Computed values

DFT (r2SCAN) run on SrMn2As2 (space group P-3m1), Al_{As}, substituted fraction x = 1/12 (remark: not the ground state) finished: density of states within about 0.4 eV of the Fermi energy = 0.724 states/eV per atom, DOS spin polarization near EF = -33.49 %, total magnetization of the cell = 40.44 μB, maximum local spin moment = 3.784 μB
DFT-LDA run on TiWAlC (space group P-3m1) finished: density of states within about 0.4 eV of the Fermi energy = 0.370 states/eV per atom
LAK run on ordered In0.5Al0.5As0.5Sb0.5 (space group P3m1) finished: density of states within about 0.4 eV of the Fermi energy = 0.025 states/eV per atom
DFT (PBE) run on WTiTe3Se, isolated sheet finished: density of states within about 0.4 eV of the Fermi energy = 0.629 states/eV per atom, mixing energy relative to isostructural WTiTe4 and WTiSe4 sheets = -14.03 meV atom⁻¹
DFT (r2SCAN) run on MnPtSb (space group F-43m) finished: density of states within about 0.4 eV of the Fermi energy = 0.319 states/eV per atom, DOS spin polarization near EF = 45.41 %, maximum local spin moment = 4.114 μB [measured: ordered moment = 4.02 μB (for Mn, XMCD sum rules)]
DFT (PBEsol) run on Pt2Si3 (space group P6_3/mmc), Pt_{Si}[0] (6-fold site), simulation box of 30 atoms finished: density of states within about 0.4 eV of the Fermi energy = 0.308 states/eV per atom
DFT (PBEsol) run on B2 FeCo (space group Pm-3m), Al_{Fe}, substituted fraction x = 1/16 (remark: doubtful) finished: density of states within about 0.4 eV of the Fermi energy = 0.704 states/eV per atom, DOS spin polarization near EF = -51.47 %
DFT (r2SCAN) run on Ag2Cu3NiSn2 (space group Amm2) finished: density of states within about 0.4 eV of the Fermi energy = 0.373 states/eV per atom